r2SCAN+U gives FeInF6 (R-3) a volume of 13.6 Å³/atom. r2SCAN+U gives dicobalt chloride trihydroxide (Co2(OH)3Cl) (C2/m) a volume of 10.9 Å³/atom. DFT (r2SCAN) predicts that Na2UTe2O10 (C2/m) has a volume of 13.9 Å³/atom. r2SCAN+rVV10 gives GeAs4S8 (F-43m) a volume of 22.3 Å³/atom. r2SCAN+rVV10 predicts that SrCr4Se8 (R-3m) has a volume of 24.7 Å³/atom. r2SCAN+rVV10 gives Y6CoBr10 (P-1) a volume of 30.1 Å³/atom. DFT (r2SCAN) predicts that Sr3LaRhO6 (R-3c) has a volume of 14.8 Å³/atom. DFT (r2SCAN) gives Cu2SnSeS2 (Cmc21) a volume of 21.0 Å³/atom. r2SCAN+U+rVV10 predicts that Tl3FeCl5 (I422) has a volume of 27.5 Å³/atom. In experiments on Tl3FeCl5 (I4/mcm), the volume is 28.89 Å³/atom (diffraction). DFT (r2SCAN) gives ilmenite cadmium titanium oxide (R-3) a volume of 11.8 Å³/atom. As measured, it has a volume of 11.85 Å³/atom (diffraction). r2SCAN+rVV10 gives Al(OH)2I·2H2O (C2/c) a volume of 11.8 Å³/atom. When Al(OH)2I·2H2O (C2/c) is measured, the volume is 12.00 Å³/atom (296 K, diffraction). DFT (r2SCAN) gives Ba2Sr(BO3)2 (C2/m) a volume of 14.7 Å³/atom. r2SCAN+U predicts that Mg2MnO2(BO3) (Pbam) has a volume of 9.5 Å³/atom. r2SCAN+rVV10 gives RbSn2Cl5 (I4/mcm) a volume of 28.0 Å³/atom. DFT (r2SCAN) gives PtSnTe (Pca21) a volume of 23.4 Å³/atom. DFT (r2SCAN) gives Bi13O20 (I23) a volume of 16.7 Å³/atom. When it is measured, the volume is 16.32 Å³/atom (diffraction).